Computed values

a calculation of Ce³⁺'s light (PBEsol ΔSCF and a learned potential's force constants) predicts that monoclinic Lu4B2O9 [P21/c, no. 14] has a bandwidth of each component of the Ce³⁺ emission doublet at 300 K of 192 meV.
a calculation of Ce³⁺'s light (PBEsol ΔSCF and a learned potential's force constants) gives Na2CaHfO4 [C2/m] a bandwidth of each component of the Ce³⁺ emission doublet at 300 K of 224 meV.